Computed values

lithium zinc antimonide (LiZnSb) in P4/nmm / DFT (PBEsol) / mass per unit volume: 5.346 g/cm³ / average nearest-neighbor distance: 2.768 Å / cell parameter a: 4.241 Å / lattice parameter c: 6.704 Å / average Li-site bond length (9 nearest neighbors): 3.000 Å [experiment: LiZnSb (GaGeLi type, P63mc): density 5.222 g/cm³]
full-Heusler AlRu₂Ti / DFT (PBEsol) / mass per unit volume: 8.416 g/cm³ / average nearest-neighbor distance: 2.609 Å / cell parameter a: 6.024 Å / average Ti-site bond length (8 nearest neighbors): 2.609 Å
lithium hexafluoroarsenate (LiAsF₆) in R3̄ / DFT (PBEsol) / mass per unit volume: 3.400 g/cm³ / average nearest-neighbor distance: 1.793 Å / lattice parameter c: 13.14 Å / average As-site bond length (6 nearest neighbors): 1.759 Å [experiment: a = 5.016, c = 13.028 Å (powder XRD)]
calcite calcium carbonate / DFT (PBEsol) / mass per unit volume: 2.725 g/cm³ / average nearest-neighbor distance: 1.506 Å / cell parameter a: 5.006 Å / lattice parameter c: 16.86 Å / average Ca-site bond length (6 nearest neighbors): 2.350 Å [experiment: density 2.71 g/cm³ (trigonal (marble)), a = 4.99, c = 17.04 Å (calcite)]
Mg₂N₂Sr in P3̄m1 / DFT (r2SCAN) / mass per unit volume: 3.807 g/cm³ / average nearest-neighbor distance: 2.276 Å / cell parameter a: 3.610 Å / lattice parameter c: 6.348 Å / average Sr-site bond length (6 nearest neighbors): 2.744 Å [experiment: a = 3.622, c = 6.359 Å]
RuNiGe2 in P4/mmm / DFT (PBEsol) / mass per unit volume: 9.730 g/cm³ / average nearest-neighbor distance: 2.551 Å / cell parameter a: 3.012 Å / lattice parameter c: 5.738 Å / average Ge-site bond length (14 nearest neighbors): 2.738 Å
Ti3CdC in Pm-3m / DFT (PBEsol) / mass per unit volume: 6.041 g/cm³ / average nearest-neighbor distance: 2.270 Å / cell parameter a: 4.192 Å / average Cd-site bond length (12 nearest neighbors): 2.964 Å [experiment: a = 4.229 Å (cubic antiperovskite)]
sodium (Na) in Im3̄m / DFT (PBEsol) / mass per unit volume: 1.065 g/cm³ / average nearest-neighbor distance: 3.597 Å / cell parameter a: 4.154 Å / average Na-site bond length (8 nearest neighbors): 3.597 Å [experiment: density 0.97 g/cm³ (β, bcc, 293 K), a = 4.28 Å]